DFT results

Formula; Symmetry; Case; Functional; Remark; Top optical phonon [cm⁻¹]; experimental value
InAlPSb; Pmm2; at 1 GPa; r2SCAN; without LO-TO splitting; 375; -
AlNbO4; F-43m; on the lattice of GaNbO4; MACE-MPA-0 (machine-learned potential); without LO-TO splitting; 863; -
LaY2In; P4/mmm; -; PET-MAD-S 1.6 (machine-learned potential); without LO-TO splitting; 137; -
ZnLaCoAl2; P4/mmm; -; PBEsol; without LO-TO splitting; 466; -
NiCu2Al; P4/mmm; -; PET-OMAD-S (machine-learned potential); without LO-TO splitting; 315; -
CoNiAl2; P4/mmm; -; HSE06; without LO-TO splitting; 398; -
NiSn4; I4/mmm; under biaxial strain of -1.2% in the (001) plane; MACE-MPA-0 (machine-learned potential); without LO-TO splitting; 174; -
Y3RuZn2; P4/mmm; -; HSE06; without LO-TO splitting; 200; -
ZnBiI; Cmcm; -; LDA; without LO-TO splitting; 199; -
Ba2FeO2F2; I4/mmm; on the lattice of Sr2FeO2F2; HSE03; without LO-TO splitting; 464; -
Pb3Sn3Se2Te4; C2/m; -; PET-MAD-S 1.6 (machine-learned potential); without LO-TO splitting; 126; -
RbAgAlF6; C2; -; PBEsol; without LO-TO splitting; 603; -
Mg5Y; Cmmm; +2.4% shear strain between [001] and [100]; HSE06; without LO-TO splitting; 237; -
β-arsenic(III) telluride; -; uniaxially strained by -4.5% along [0001]; rVV10; without LO-TO splitting; 174; unstrained As2Te3 (R-3m): highest zone-centre phonon 198.3 cm⁻¹ (powder, 295 K, Raman scattering)
In3AlN3P; P3m1; -; HSE06; without LO-TO splitting; 717; -
MgSb2O6 (magnesium antimonate); P-31m; -; PBEsol; without LO-TO splitting; 634; -
Cs2NaZnF6; Fm-3m; at 4 GPa; vdW-DF-C09; without LO-TO splitting; 443; -
Rb2PtSe2; Immm; -; PBEsol; without LO-TO splitting; 219; -
MgZr2Rh; P4mm; at 6 GPa; HSE06; without LO-TO splitting; 313; -
Fe6ZnSi; P4/mmm; -; PBEsol; "doubtful: it relaxed to a cell whose proportions differ from the given one's by over 8%; without LO-TO splitting"; 362; -
CaMgS2; P4/mmm; -; LDA; without LO-TO splitting; 330; -
MgCuO2; P4/mmm; -; r2SCAN; without LO-TO splitting; 720; -
La3FeBi; R3m; under biaxial strain of +2% in the (0001) plane; r2SCAN; without LO-TO splitting; 133; -
In2Se (diindium selenide); C2/m; -; PBEsol; without LO-TO splitting; 132; -
IrAg7; Fm-3m; -; LDA; without LO-TO splitting; 229; -
In4HgSeTe2; P2/m; at 2 GPa; r2SCAN; without LO-TO splitting; 133; -
Mg3BN3 (magnesium boronitride); P4/mmm; at 15 GPa; LDA; without LO-TO splitting; 1843; -
Li2TiSe3; Imm2; -; r2SCAN; without LO-TO splitting; 376; -
Mg2SSe; I-42d; -; PBEsol; without LO-TO splitting; 333; -
TiZrWN3; P-6; -; PBEsol; without LO-TO splitting; 595; -
MoPtS3Te; P3m1; -; r2SCAN+rVV10; without LO-TO splitting; 350; -
Ba2LaTaO6; R-3; under biaxial strain of -1% in the (0001) plane; r2SCAN+D3(BJ)-ATM; without LO-TO splitting; 802; -